Calculated properties

crystal, space group, case, experimental value, functional, remark, calculated bandgap [eV]
As1 In2 N1, No. 156, "+3% biaxial strain parallel to (10-10), zero out-of-plane strain", -, DFT-HSE06, -, 0.00
Cu1 Pt5 Zn2, No. 139, at the lattice parameters of Mg2Pt5Cu, -, rVV10, -, 0.00
Cu2 Ge1 Se3 Te1 Zn1, No. 8, -, -, DFT (LDA), -, 0.00
CuC2NH2Br, No. 2, (010) plane strained biaxially by +1.2%, -, r2SCAN+D4, -, 1.04
Zn2Hg2SSeTe2, Fmm2, -, -, vdW-DF3-opt1, -, 0.00
CdI2-type silicon(IV) sulfide, No. 164, under an applied pressure of 4.5 GPa, -, DD-RSH-CAM, -, 2.09
C3 Ge2 Si5, No. 119, (001) plane strained biaxially by -1.6%, -, DFT-PBEsol, -, 0.00
Fe1 Ru1 Si1 Zr1, No. 44, -, -, DFT-HSE06, -, 1.66
Ga2 Mg1 N4 Si1, No. 121, (001) plane strained biaxially by +3%, -, GW (G0W0@r2SCAN), -, 4.20
hafnium orthosilicate (HfSiO4), No. 141, -, HfSiO4 (amorphous): band gap = 6.0 eV, B1WC, -, 6.91
Ag1 Na2 O2 Rb1, No. 58, at the lattice parameters of RbNa2AuO2, -, DFT-HSE06, -, 3.14
Mg1 S1 Se4 Zn4, No. 160, -, -, PBEsol0, -, 3.18
MnPtBr6, R-3, -, -, LDA+U, -, 0.88
zinc germanium dinitride (ZnGeN2), No. 166, at the lattice parameters of ZnSiN2, unstrained ZnGeN2 (Pna21): band gap = 3.2 eV, DSH, -, 3.07
Mn1 Ru2 Sn1, No. 166, -, -, DFT-HSE06, -, 0.00
Ca1 Cd2 Se4 Zn1, No. 160, under an applied pressure of 4 GPa, -, DSH+SOC, -, 2.31
hexagonal molybdenum monophosphide, -, "+2.25% shear, axes [11-20] and [1-100]", "unstrained MoP (P-6m2): band gap = 0 eV (a metal, no gap)", DFT-PBEsol, -, 0.00
double perovskite barium indium tantalate, -, -, -, DD-r2SCANH, -, 6.86
Al3 As4 In2 Sb1, No. 160, -, -, DFT-PBEsol, -, 0.32
Ta1 Zr5, No. 189, -, -, LDA (VWN), -, 0.00
HfZrSe3Te, P3m1, "-2.25% uniaxial strain along [1-100], other dimensions held", -, HSE06+D3(BJ), -, 0.00
Al3As2Sb, I-4m2, -, -, DFT-HSE06, -, 1.80
Cl6 In2 La1 Rb1, No. 146, (10-10) plane strained biaxially by +1.6%, -, r2SCANh, -, 4.47
Ti5 W4, No. 164, -, -, r2SCAN+SOC, -, 0.00
Al5 P3 Sb2, No. 160, (10-10) plane strained biaxially by -1.5%, -, HISS+SOC, -, 0.63
beryllium difluoride (BeF2), No. 122, -, -, DFT-HSE06, -, 10.44
Pb4 S1 Se3, No. 123, -, -, DFT-HSE06, -, 0.74
Bi2 O4 Sr1, No. 12, -, -, vdW-DF-C09, -, 2.15
In3B2AsSb4, R3m, -, -, DFT-HSE06, doubtful, 0.25
H2 N1 Na1, No. 113, (001) plane strained biaxially by -1%, -, HSE06+D3, -, 4.08
As1 Bi3 In4, No. 215, -, -, rev-vdW-DF2, -, 0.00
wolframite-type zinc molybdenum oxide, -, uniaxial strain ε = +1.5% along [001], "unstrained ZnMoO4 (wolframite, P2/c): band gap = 3.22 eV", r2SCAN+D3(BJ)-ATM, -, 2.52